Simulation summary

Compound, Symmetry, System, Theory, Remark, Result, expt.
IrN2, P21/c, -, r2SCAN, -, calculated E_gap 0.50 eV, -
Th5Ge4Se(010) surface, Immm, -, r2SCAN, -, adsorption energy of intact NH3 (r²SCAN) -1.13 eV, -
Pd4PbAs3, Imm2, -, r2SCAN, -, ΔEf -0.34 eV atom⁻¹, -
SrTeS3, Pna21, -, "r2SCAN+rVV10, without spin-orbit coupling, at 300 K", -, electron density-of-states effective mass 0.82 mₑ; DOS effective mass md* for holes 0.47 mₑ, -
Y3MnB7, Cmcm, -, r2SCAN, -, net magnetic moment μ 0.00 Bohr magnetons per atom, -
ilmenite-type CuVO3(10-11) surface, R-3, -, r2SCAN, -, γ_surf 0.78 J/m², -
BaCu3Sn4O12, Im-3, -, r2SCAN+U, -, net magnetic moment μ 0.15 Bohr magnetons per atom, -
HfNiBi, F-43m, -, r2SCAN, -, calculated E_gap 0.00 eV, -
MgCoSi2(100) surface, Cmcm, no spin, r2SCAN, -, workfunction 4.09 eV, -
Sc3GaO6, R-3, -, r2SCAN, -, crystallographic density Dx 4.39 g/cm3; formation energy with respect to competing phases 11 meV atom⁻¹; E_coh 6.58 eV atom⁻¹, -
LiTi5Sb3, P63/mcm, -, r2SCAN+rVV10, -, elastic shear modulus 60 GPa; Young's modulus 151 GPa, -
Ag2CdSnSe3S, Cm, -, r2SCAN+rVV10, -, crystallographic density Dx 5.58 g/cm3; E_coh 3.17 eV atom⁻¹, -
SbTe2F6(011) surface, P-1, -, r2SCAN+rVV10, -, γ_surf 0.16 J/m², -
Y3C, R-3m, -, vdW-DF3-opt2, -, ΔEf -0.21 eV atom⁻¹, -
TaNb7Si8O32, I-42m, -, r2SCAN, the magnetic order is undecided, maximum local magnetic moment 0.55 μB; μ0M 0.00 T; magnetic energy difference ΔE = E_other − EFM (lowest-energy other order) -11 meV per magnetic atom, -
Na2ZnP2O7, P21/c, -, r2SCAN, -, cell volume per atom 13.1 Å³ per atom, Na2ZnP2O7 (P42/mnm): volume = 12.65 Å³/atom (diffraction)
GdV2O4, I41/amd, -, r2SCAN, -, cell volume per atom 11.4 Å³ per atom, -
LaNi3In2, P-62m, (10-10) surface, r2SCAN, "on (10−10), S next to La, H to In and La", r2SCAN dissociative adsorption energy of H2S (adjacent fragments) -1.40 eV, -
IrAl2, Pnma, "neutral Ir vacancy, Ir-rich", r2SCAN, -, energy of formation 3.27 eV, -
SrHfZr2N4, R3m, -, r2SCAN, -, cell volume per atom 13.1 Å³ per atom, -
Ti4Nb3Al9, P4/mmm, (101) surface, RPBE, -, RPBE-calculated nitrogen adsorption energy ΔE_N* -1.66 eV, -
Pb2Mn3O8, C2/m, -, r2SCAN+rVV10, -, cell volume per atom 12.8 Å³ per atom, -
ScNb2O6, P42/mnm, -, r2SCAN, -, crystallographic density Dx 5.07 g/cm3; formation energy with respect to competing phases 49 meV atom⁻¹; E_coh 6.87 eV atom⁻¹; total DOS at the Fermi energy 0.20 per eV per atom, -
CdGa4As4S, I-4, -, r2SCAN, -, ΔEf -0.43 eV atom⁻¹, -